DFT results

Crystal; Space group; Functional; Volume [Å^3/atom]; experiment
BiSbSe2Te; R3m; PET-OMat-S+D3(BJ) (machine-learned potential); 29.2; -
PtIr4; I4/m, tetragonal; PET-MAD-S 1.6 (machine-learned potential); 14.4; -
BaEuTi2O6; I-42m; LDA; 11.7; -
SnTiHfSiO8; I-4m2, tetragonal; SevenNet-0+D3(BJ) (machine-learned potential); 11.5; -
InAlSb2; P3m1; optB88-vdW; 33.4; -
ordered Sn0.5Si0.5O2; P2_1/c, monoclinic; MACE-MPA-0 (machine-learned potential); 10.1; -
ordered CdSe0.5S0.5; P-4m2, tetragonal; revPBE; 28.5; -
MoTiSi4; F222, orthorhombic; PET-OMat-S (machine-learned potential); 13.8; -
Os2Ru2GeSn3; P1; PBE; 17.4; -
PtSeTe; P3m1; PET-MAD-S 1.6 (machine-learned potential); 24.2; -
InGa2N3; Cm; SCAN; 12.7; -
WSiC2; P6_3mc, hexagonal; PBE; 11.8; -
ordered PdGe0.5Si0.5; Pmc2_1, orthorhombic; PET-OMat-S (machine-learned potential); 15.9; -
Ni2Cu3La; Cmmm, orthorhombic; PBEsol; 14.5; -
beta-Ge3N4; P63/m; PET-OMAD-S+D3(BJ) (machine-learned potential); 12.2; -
Sn4Ni3; C2/m, monoclinic; PBEsol; 17.5; volume 17.86 Å³/atom (diffraction)